DFT results

Task: estimate the BEEF-vdW result for V8Ge in No. 139 (on the lattice of Mn8Ge).
Answer: theoretical energy band gap 0.00 eV

Task: estimate the r²SCAN+rVV10+SOC result for 1T-niobium diselenide (-1.2% uniaxial strain along [1-100]).
Answer: theoretical energy band gap 0.00 eV
In the lab, unstrained NbSe2 (2H, P63/mmc) shows a band gap of 0 eV (a metal, no gap).

Task: estimate the DFT-r2SCAN result for In7Te10 in R32.
Answer: average volume per atom 38.0 Å^3/atom
Experiment gives it a volume of 35.52 Å³/atom (diffraction).

Q: What does DFT (LDA) give for Sr2IrGe in No. 160?
A: The elastic stiffness constant C33 is 36.64 GPa, the elastic stiffness constant C44 is 2.43 GPa and the Poisson's ratio (Voigt–Reuss–Hill average) is 0.387.